DFT results

| compound | space group | case | experiment | functional | remark | result |
|---|---|---|---|---|---|---|
| AlB3N4 | P-43m | at 16 GPa | - | PET-OMat-S (machine-learned potential) | - | volume 7 Å^3/atom |
| CuAgZnSiTe4 | #82 | - | - | r²SCAN+D4+SOC | - | formation energy from the elements -0.2 eV atom⁻¹ |
| PdNO2F6 | Cmmm | at 1.5 GPa | - | r²SCAN+D3(BJ) | doubtful: two programs disagree under rVV10 | length of lattice vector a 6.368 Å |
| InGaAl2P4 | P-42m | +2.4% uniaxial strain along [001] | - | TM | - | energy relative to the unstrained structure 2.671 meV/atom; uniaxial tensile stress (negative in compression) 1.825 GPa |
| Cu2HgSiSe4 | #121 | -3% biaxial strain in the (001) plane | - | hybrid DFT (HSE06) | - | volume 22 Å^3/atom |
| MoCoSi | P-62m | - | - | DFT (r2SCAN) | doubtful | bulk resistivity at room temperature 114 μΩ·cm |
| MgCdSe2 | #122 | - | - | PET-OMAD-S (machine-learned potential) | - | C44 19.09 GPa; VRH Poisson's ratio 0.379; longitudinal sound speed in the polycrystalline material 3.840 km s⁻¹; transverse acoustic velocity vT in polycrystalline form 1.697 km s⁻¹; Debye temperature from elastic constants 189.8 K |
| Ti2Cd | #139 | - | volume = 18.36 Å³/atom (diffraction) | BEEF-vdW | - | volume 19 Å^3/atom |
| ScHfRuPt | #216 | on the lattice of ScHfRuCo | - | WC | - | density of electronic states g(E) within roughly 0.2 eV on either side of the Fermi level 0.694 states/eV per atom; average vF 4.733 10⁵ m/s |
| ScRuNiIn | F-43m | - | - | r²SCAN+rVV10 | - | calculated VBM–CBM gap 0.0 eV |
| antiferrodistortive SrTiO3 | - | +2% uniaxial strain along [100] | - | PET-MAD-S 1.6 (machine-learned potential) | - | energy relative to the unstrained structure 3.925 meV/atom; uniaxial tensile stress (negative in compression) 5.255 GPa |
| IrAgCu2 | P4/mmm | - | - | hybrid DFT (HSE06) | - | formation energy from the elements 0.2 eV atom⁻¹ |
| Cd2HgBe2S5 | #160 | - | - | HISS | - | calculated min. direct gap 2.488 eV; hole effective mass (harmonic mean over directions) 0.647 m0 |
| Cd2Hg2SeTe3 | P3m1 | - | - | hybrid DFT (HSE06) | - | calculated min. direct gap 0.247 eV |
| Ni4Sn5Ge3 | P-43m | +1.6% uniaxial strain along [001] | - | DFT (LDA) | - | energy relative to the unstrained structure 1.773 meV/atom; uniaxial tensile stress (negative in compression) 2.088 GPa |
| K3RbBeAs2 | R3m | - | - | DFT (r2SCAN) | - | low-frequency dielectric constant 8 |
| TiNH | #216 | +4.5% shear strain between [001] and [110] | - | DFT-PBEsol | without LO-TO splitting | highest optical phonon frequency at Γ 1230 cm⁻¹ |
| LaTiN2 | #166 | - | - | r²SCAN+SOC | - | formation energy from the elements -1.5 eV atom⁻¹ |
| GaAlP2 | #156 | +2.4% shear strain between [1-100] and [0001] | - | DFT (r2SCAN) | - | mean NN distance 2.358 Å; minimum first-shell coordination distance d_min of P 2.354 Å; longest P–neighbour distance in the first coordination sphere 2.378 Å |
| Rb3LaCl6 | #12 | - | - | SevenNet-0 (machine-learned potential) | - | lowest optical-branch frequency at the BZ center (negative for an imaginary mode) 20.66 cm⁻¹ |
| MgSiAsP | #24 | - | - | PET-OMat-S (machine-learned potential) | - | formation energy from the elements -0.4 eV atom⁻¹ |
| Pb3HgTe4 | #123 | - | - | DFT-PBEsol | - | volume 32 Å^3/atom |
| Ag2AuZn3 | #166 | - | - | DFT-PBEsol | doubtful | Drude plasma frequency for light polarized along c 7.050 eV |
| NbVB8 | #12 | - | - | TPSS | doubtful: it includes the strain energy of another functional's geometry | formation energy from the elements -0.1 eV atom⁻¹ |
| RbLaSeTe | #160 | - | - | DFT-PBEsol | - | formation energy from the elements -1.6 eV atom⁻¹ |
| Ru2Pd4NiPtGe4 | #121 | - | - | DFT (r2SCAN) | - | volume 15 Å^3/atom |
| In3Ga3As2Bi4 | #25 | - | - | TPSS | - | density of electronic states g(E) within roughly 0.4 eV on either side of the Fermi level 0.127 states/eV per atom |
| CuCrO2 | #63 | -1.5% uniaxial strain along [100] | CuCrO2 (R-3m): ordered moment = 2.8 μB (for Cr, give or take 0.2, the largest moment of an elliptical helix, at 5 K, by neutron diffraction, on a single crystal) | optPBE-vdW | - | maximum local spin moment 2.724 μB; energy relative to the unstrained structure 1.739 meV/atom; uniaxial tensile stress (negative in compression) -3.068 GPa |
| wurtzite MgS | - | - | MgS (Fm-3m): volume = 17.61 Å³/atom (diffraction) | PET-MAD-S 1.6 (machine-learned potential) | - | volume 23 Å^3/atom |
| Ga6P2As3Sb | #115 | - | - | SevenNet-0 (machine-learned potential) | - | lowest optical-branch frequency at the BZ center (negative for an imaginary mode) 41.34 cm⁻¹ |
| NaSr2LaS4 | #10 | - | - | MS0 | - | calculated VBM–CBM gap 2.3 eV |
| MgYSc2O | #123 | - | - | hybrid DFT (HSE06) | - | calculated VBM–CBM gap 0.0 eV |